Computed values

1. Ba3CrSe5 (space group P63/mcm): r2SCAN+U V/N 28.2 Å³/atom
2. orthorhombic In3BiS6 (space group Pnma): r2SCAN+rVV10 V/N 22.7 Å³/atom
3. ZnMoO4 (space group P2/c): r2SCAN V/N 10.9 Å³/atom [observed: ZnMoO4 (P-1): volume = 14.27 Å³/atom (diffraction)]
4. hexagonal In3Ir2Ti3 (space group P-62m): r2SCAN V/N 17.7 Å³/atom
5. Zr3TlO (space group Pm-3m): r2SCAN V/N 18.4 Å³/atom
6. ScCrTeO6 (space group P-31c): r2SCAN+U V/N 11.2 Å³/atom
7. BaAg4Al6 (space group P-6m2): r2SCAN V/N 19.4 Å³/atom
8. Ga2Te3 (space group Cc): r2SCAN V/N 32.3 Å³/atom
9. monoclinic TiSmO3Cl (space group C2/m): HSE06 V/N 15.5 Å³/atom [observed: volume = 15.44 Å³/atom (diffraction)]
10. orthorhombic LaCaGe3 (space group Fmmm): r2SCAN V/N 26.0 Å³/atom
11. tetragonal Ga7CuSr2 (space group P4mm): r2SCAN V/N 20.2 Å³/atom
12. tetragonal GaBe2CuTe4 (space group I-42m): r2SCANh V/N 24.8 Å³/atom
13. tetragonal LuOBr (space group P4/nmm): rev-vdW-DF2 V/N 19.7 Å³/atom [observed: volume = 19.73 Å³/atom (293 K, diffraction)]
14. orthorhombic Ni4Ca3Si4 (space group Immm): PBEsol V/N 16.8 Å³/atom
15. NdSeF (space group P4/nmm): r2SCAN V/N 19.5 Å³/atom
16. triclinic V2ScO6 (space group P-1): r2SCAN+U V/N 11.2 Å³/atom